Calculated properties

Crystal  Symmetry  Case  Method  Remark  Result  measured
Mg2ZnO3  C2/m  -  GGA-PBEsol  -  effective mass of electrons 0.30 m₀  -
GaAlNAs  Pmm2  -  PBE+D3(BJ)  -  cell volume per atom 16.2 Å³/atom  -
Mn3Ni3AsP2  P-6  -  SevenNet-l3i5 (machine-learned potential)  not the ground state  lowest Γ-point phonon frequency excluding acoustic modes (imaginary reported as negative) 134.0 cm^-1  -
Li4ZrS3O  Cmc21  +1.6% axial strain in the [100] direction  GGA-PBEsol  doubtful  effective mass of electrons 1.70 m₀  -
Zn2InAl3O8  R-3m  -  SevenNet-0 (machine-learned potential)  -  elastic stiffness c44 64.02 GPa  -
TiNbN2  P4/mmm  (001) biaxial strain, ε = -1.6%  GGA-PBEsol  -  cell volume per atom 9.7 Å³/atom  -
Ag3Cu3Sn2  Pmm2  -1.5% biaxial strain parallel to (001), zero out-of-plane strain  GGA-PBEsol  -  average nearest-neighbor distance ⟨d_NN⟩ 2.718 Å; shortest Cu–neighbor distance in the first coordination shell 2.681 Å; maximum distance from Cu to its first-shell neighbors 2.996 Å  -
Tl3CrF6  Fm-3m  -  PBE+U  -  net magnetic moment μ 0.30 μB/atom  -
TaNbO5  I4mm  -  WC  -  computed minimum direct energy gap 1.129 eV  -
Nb2O5  I4/mmm  -  GGA-PBE  -  cell volume per atom 19.1 Å³/atom  Nb2O5 (C2/c): volume = 11.91 Å³/atom (diffraction)
Na2V6O15  Cm  -  r²SCAN  -  computed E_CBM − E_VBM over the mesh k-points only (may exceed the true E_g, taken as 0 if below 0.1 eV) 0.00 eV  -
Fe5Co2  Fmmm  (001) biaxial strain, ε = -2.4%  PET-OMat-S (machine-learned potential)  -  E_strained − E_unstrained 13.63 meV per atom; average in-plane stress (σ_xx + σ_yy)/2 (tensile > 0) -8.315 GPa  -